MACE-MPA-0 (machine-learned potential) run on Ga3In3P2Sb3As (space group P1) finished: V/N = 28.5 Å3/atom
GGA-PBEsol run on Zn5Mg2O7 (space group Imm2), Imm2 order with 29% unlike pairs finished: V/N = 11.9 Å3/atom
rev-vdW-DF2 run on SnTeS4 (space group P1) finished: V/N = 24.0 Å3/atom
r²SCAN run on wurtzite ZnSe (space group P63mc), -0.75% uniaxial strain along [1-100] finished: V/N = 22.7 Å3/atom [measured: unstrained ZnSe (P63mc): volume = 22.39 Å³/atom (diffraction)]